Calculated properties

monoclinic C2H8BrN in C2/m | r²SCAN+D3(BJ) | volume 9.9 Å³ per atom
orthorhombic Ga4InP4Sb in Imm2, +1% biaxial strain parallel to (001) | GFN1-xTB (tight binding) | volume 24.2 Å³ per atom
In2Al5P3As4 in R3m, at 2 GPa | GFN1-xTB (tight binding) | volume 22.2 Å³ per atom
cubic trinickel silicide (Ni3Si) in Pm-3m | rev-vdW-DF2 | volume 10.6 Å³ per atom
orthorhombic GaAlCoY in Cmc21 | DFT-HSE06 | volume 17.3 Å³ per atom
high-temperature cubic SnNi3, at a pressure of 16 GPa | DFT-PBEsol | volume 11.6 Å³ per atom [lab value: SnNi3 (Fm-3m) at ambient pressure: volume 13.37 Å³/atom (diffraction)]
MgBeSe2 in I-42d | DFT-r2SCAN | volume 21.3 Å³ per atom
rhombohedral Ga5N2PAs2 in R3m | PET-OMat-S (machine-learned potential) | volume 18.1 Å³ per atom
orthorhombic ordered Mg0.25Cd0.75O in Cmmm, P2/m ordering | DFT-r2SCAN | volume 12.2 Å³ per atom
hexagonal MoBaSe3 in P63/mmc, at a pressure of 2 GPa | DFT-r2SCAN | volume 25.3 Å³ per atom
Zn3SSeTe in Imm2, -3% uniaxial strain along [010] | Stillinger-Weber (force field) | volume 23.6 Å³ per atom
orthorhombic C10H6As4O4 in Fmmm, +2.4% biaxial strain parallel to (001) | HSE06+D3(BJ) | volume 15.0 Å³ per atom
tetragonal SnPt4Sc5 in P4/mmm | DFT-PBEsol | volume 18.3 Å³ per atom
monoclinic POF in P21 | r²SCAN+D3(BJ) | volume 15.5 Å³ per atom
IrNiCu2 in C2/m | DFT-PBEsol | volume 11.9 Å³ per atom
trigonal Ga2In4N3As3 in P3m1, +2.25% biaxial strain parallel to (0001) | DFT-r2SCAN | volume 20.5 Å³ per atom
rhombohedral Hg2SnMg2Se5 in R3m | DFT-PBEsol | volume 22.6 Å³ per atom
rhombohedral zinc orthogermanate (Zn2GeO4) in R-3, under uniaxial strain of -1% in the [0001] direction | DFT-PBEsol | volume 13.2 Å³ per atom [lab value: unstrained Zn2GeO4 (R-3): volume 13.41 Å³/atom (diffraction)]
Ti7W5 in Cmmm, +1.5% biaxial strain in the (001) plane | DFT-r2SCAN | volume 16.7 Å³ per atom
alpha-TiCl3 in R-3 | rev-vdW-DF2 | volume 22.4 Å³ per atom [lab value: volume 24.04 Å³/atom (diffraction)]
rhombohedral CrCsTe2 in R3m, -0.5% biaxial strain parallel to (0001) | DFT-PBEsol | volume 30.9 Å³ per atom
trigonal Ru3Mo2 in P3m1, under uniaxial strain of -0.75% in the [0001] direction | PET-OMAD-S (machine-learned potential) | volume 14.1 Å³ per atom
rhombohedral Ni2PtGe4 in R-3m, -1.2% biaxial strain parallel to (0001) | DFT-PBEsol | volume 14.9 Å³ per atom
simple cubic barium bismuth oxide, at a pressure of 2 GPa | DFT-r2SCAN | volume 16.5 Å³ per atom [lab value: BaBiO3 (C2/m) at ambient pressure: volume 16.35 Å³/atom (diffraction)]
cubic TiHfScKO6 in F-43m | DFT (LDA) | volume 12.0 Å³ per atom
Ga7AlS8 in P3m1 | r²SCAN+D3(BJ) | volume 21.5 Å³ per atom
orthorhombic Al3Ga4P4As3 in Imm2 | r²SCAN+SOC | volume 21.4 Å³ per atom
orthorhombic HfBa2OS3 in Immm, +1% biaxial strain parallel to (001) | DFT-HSE06 | volume 24.3 Å³ per atom
tetragonal Ru2V2Ti2TaZr in P-4m2 | DFT-r2SCAN | volume 16.0 Å³ per atom
trigonal ordered Hf0.5Zr0.5C in P-3m1 | DFT-r2SCAN | volume 12.8 Å³ per atom
tetragonal Ni2Co3Fe3 in P4mm | DFT-PBEsol | volume 10.8 Å³ per atom
trigonal PtCuF6 in P-31c | SevenNet-0 (machine-learned potential) | volume 12.8 Å³ per atom [lab value: PtCuF6 (P-1): volume 12.28 Å³/atom (diffraction)]